DFT results

Calculations on Cu3Au-type PtCu3 with SCAN (remark: doubtful) yield a Fermi velocity averaged over the Fermi surface of 5.949 10⁵ m/s. Calculations on ZrGePbO6 (space group P2, no. 3) with GGA-PBEsol yield a volume of 22.2 Å³ per atom. With LAK, we obtain for BaSrRu2O6 (space group Imm2) (+3% uniaxial strain along [010]) a calculated energy gap of 0.00 eV. With CHGNet 0.3.0 (machine-learned potential), we obtain for AgNi (space group P4/mmm, no. 123) (ε_[001] = -1.2%, uniaxial) a volume of 14.4 Å³ per atom. Calculations on 2H-SiC (wurtzite input cell) with PBEsol+D3(BJ) yield a heat of formation of -0.29 eV atom⁻¹. Experimentally, SiC (β, cubic, F-43m) has a formation enthalpy of -65.3 kJ/mol (298 K). Calculations on Au (space group Fm-3m, no. 225) with PBE+rVV10L yield an average DOS within approximately ±0.2 eV of the Fermi level of 0.290 states/eV per atom, a Fermi velocity averaged over the Fermi surface of 13.25 10⁵ m/s, a Voigt–Reuss–Hill shear modulus of 21.16 GPa, an E_Hill of 60.67 GPa, an elastic stiffness constant C11 of 168.4 GPa and an elastic stiffness constant C12 of 144.7 GPa. Experimentally, it has a shear modulus of 27 GPa (polycrystal, pure, annealed), a Young's modulus of 79 GPa (fcc), a C11 of 194 GPa (single crystal) and a C12 of 157 GPa (single crystal, 298 K, adiabatic). With mBJ, we obtain for ScInGa2O6 (space group P3m1, no. 156) an effective mass of electrons of 0.36 mₑ. Calculations on Ga2AlPAs2 (space group Pm, no. 6) (+1% biaxial strain parallel to (001)) with GFN1-xTB (tight binding) yield a volume of 23.1 Å³ per atom. With r²SCAN, we obtain for Pt2Mo-type VNi2 (space group Immm, no. 71) (-1% biaxial strain parallel to (100)) a first-shell V bond distance (max.) of 2.531 Å and an out-of-plane strain normal to (100) of 0.994 %. Calculations on In2AlAs3 (space group I-4m2) with GGA-PBEsol yield a Debye temperature Θ_D from the average sound velocity of 272.8 K. With r2SCAN+rVV10, we obtain for TaW2Mo (space group C2/c, no. 15) (remark: doubtful: it includes the strain energy of another functional's geometry) a total energy with respect to the C2/m configuration with 44% unlike-atom pairs of 0.089 meV atom⁻¹. With GGA-PBE, we obtain for Pb5Si3 (space group P3m1, no. 156) (pressurized to 2 GPa) an average DOS within approximately ±0.2 eV of the Fermi level of 0.462 states/eV per atom. With DFT-LDA, we obtain for InBAl2As4 (space group Pm, no. 6) an effective mass of electrons of 0.33 mₑ. Calculations on akimotoite (MgSiO3) with PET-OMat-S+D3(BJ) (machine-learned potential) yield a volume of 8.9 Å³ per atom. Measurements on MgSiO3 (R-3) find a volume of 8.75 Å³/atom (diffraction). With PET-OMat-S (machine-learned potential), we obtain for Hg5S2Se2Te (space group R3m, no. 160) (remark: without LO-TO splitting) a maximum zone-center phonon frequency (no LO-TO splitting) of 239 cm⁻¹. With PET-OMAD-S (machine-learned potential), we obtain for CoWP (space group Pnma, no. 62) (shear strain of +3.6% between the [001] and [100] directions) an E_strain of 5.754 meV atom⁻¹ and a τ of 4.495 GPa. With r²SCAN, we obtain for W3Mo5N8 (space group C2/m, no. 12) (uniaxial [001] strain of +2%, laterally clamped) an average DOS within approximately ±0.4 eV of the Fermi level of 0.424 states/eV per atom, an E_strain of 6.712 meV atom⁻¹ and a uniaxial stress (tension positive) of 10.48 GPa. With LAK, we obtain for Pb3SeO6 (space group Cmcm, no. 63) an effective mass of electrons of 0.62 mₑ. With GGA-PBEsol, we obtain for Ta3NiSi4 (space group Pm) an average DOS within approximately ±0.2 eV of the Fermi level of 0.438 states/eV per atom. Calculations on beta-NaFeO2-type MgSiN2 (shear strain of +4.5% between the [010] and [001] directions) with PET-OMat-S (machine-learned potential) yield an E_strain of 8.506 meV atom⁻¹ and a τ of 5.569 GPa. Calculations on SiGa (space group I-4m2) with SCAN yield a volume of 16.7 Å³ per atom. With r²SCAN, we obtain for CrF2 (space group P21/c, no. 14) (ε_[100] = +2.25%, uniaxial) a maximum site-projected spin moment of 3.769 μB, an E_strain of 0.866 meV atom⁻¹ and a uniaxial stress (tension positive) of 1.216 GPa. Experimentally, unstrained CrF2 (distorted rutile, P21/c) has an ordered moment of 4 μB (for Cr). With GGA-PBE, we obtain for Pt2Si3 (space group P63/mmc, no. 194) (+1.6% biaxial strain parallel to (0001)) an average DOS within approximately ±0.2 eV of the Fermi level of 0.317 states/eV per atom, an E_strain of 7.951 meV atom⁻¹ and an average in-plane stress (σ_xx + σ_yy)/2 (tensile > 0) of 4.773 GPa. With WC, we obtain for SiSbBr (space group P3m1) (on the lattice of SiSbI) (remark: doubtful) an average DOS within approximately ±0.2 eV of the Fermi level of 0.281 states/eV per atom. Calculations on CuTa (space group Pm-3m, no. 221) with PET-OMat-S (machine-learned potential) yield a volume of 15.1 Å³ per atom. Calculations on NbW3Se8 (space group Pmm2, no. 25) with GFN1-xTB (tight binding) yield a wavenumber of the lowest-lying optical phonon at the Brillouin zone centre (negative if imaginary) of 20.47 cm⁻¹. With GGA-PBE, we obtain for antiperovskite Y3InC a volume of 23.8 Å³ per atom. Calculations on In2Mn4O9 (space group C2/m, no. 12) with PBE+U yield a maximum site-projected spin moment of 3.900 μB. With GGA-PBE, we obtain for rock salt YN (space group Fm-3m, no. 225) a calculated energy gap of 0.21 eV. As measured, YN (Fm-3m) has a band gap of 1.5 eV. Calculations on LiMgF3 (space group Pm-3m, no. 221) with PBE+D3(BJ) yield a Voigt–Reuss–Hill shear modulus of 42.43 GPa, an E_Hill of 107.4 GPa, an elastic stiffness constant C11 of 164.3 GPa, an elastic stiffness constant C12 of 32.69 GPa and an elastic stiffness constant C44 of 31.39 GPa. With GGA-PBE, we obtain for Mg7Ta (space group Fm-3m) (+3% uniaxial strain along [001], other dimensions held) an average nearest-neighbor distance ⟨d_NN⟩ of 3.100 Å, a distance from magnesium to the closest atom in its first coordination shell of 3.100 Å and a first-shell Mg bond distance (max.) of 3.147 Å. With GGA-PBEsol, we obtain for LiLaBi2 (space group P4/nmm, no. 129) (ε_[110] = +0.75%, uniaxial) a uniaxial stress (tension positive) of 0.388 GPa.